| compound | symmetry | system | functional | remark | result | experiment |
|---|---|---|---|---|---|---|
| monoclinic RuCo₅ | C2/m | - | PET-OMat-S (machine-learned potential) | - | average volume per atom 11.4 Å³/atom | - |
| 3R-WS₂ | R3m | applied [1-100]–[0001] shear of +2.4% | PBE+D3(BJ) | - | computed band gap 0.89 eV | unstrained WS2 (3R, R3m): optical gap = 2.07 eV |
| monoclinic Sn₄Ge₃Si₅ | Cm | under biaxial strain of +3% in the (100) plane | GGA-PBEsol | - | maximum first-shell Ge–neighbour separation r_max 2.700 angstrom; strain along the (100) plane normal -2.754 % | - |
| monoclinic W₃MoSe₂Te₆ | Pm | under biaxial strain of -3% in the (001) plane | r2SCAN+D3(BJ) | - | lattice constant a 5.963 angstrom; cell parameter along the b axis 3.341 angstrom; lattice parameter c 14.29 angstrom; ρ_calc 9.162 g/cm^3; mean nearest-neighbour distance 2.661 angstrom; smallest first-neighbour distance of tellurium 2.688 angstrom | - |
| bcc Nb | - | - | r²SCAN | - | average volume per atom 18.0 Å³/atom | volume = 17.98 Å³/atom (diffraction) |
| Mg2ZnO3 | C2/m | C2/m order with 44% unlike pairs | rigid-ion Morse (force field) | - | energy per atom referenced to the C2/m-ordered phase with 50% unlike pairs -0.545 meV/atom | - |
| rhombohedral Mg₅S₄Se | R3m | - | PBE+D3 | - | CBM effective mass 0.23 mₑ | - |
| Sc6InAlN8 | Pmmm | +0.75% uniaxial strain along [100] | GGA-PBE | - | direction-averaged hole mass m_h (harmonic mean) 0.368 mₑ; E(ε) − E(0) 0.662 meV/atom; uniaxial tensile stress (negative in compression) 2.626 GPa | - |
| tetragonal Ca₂MgPbGe₂ | P-4m2 | under biaxial strain of -1.2% in the (110) plane | GGA-PBE | - | strain along the (110) plane normal 0.652 % | - |
| LiNbSe3 | C2/c | - | GGA-PBEsol | - | E_form -0.75 eV/atom | - |
| cubic BaZrO₃ | - | ε_[111] = +2%, uniaxial | GW (G₀W₀@PBE) | - | computed minimum direct band gap 4.765 eV | unstrained BaZrO3 (cubic perovskite, Pm-3m): smallest direct gap = 5.3 eV (Gamma-Gamma) |
| cubic LaAlO₃ | - | +3% strain along [111], no Poisson relaxation | GGA-PBEsol | without LO-TO splitting | top zone-centre optical mode 654 cm-1 | - |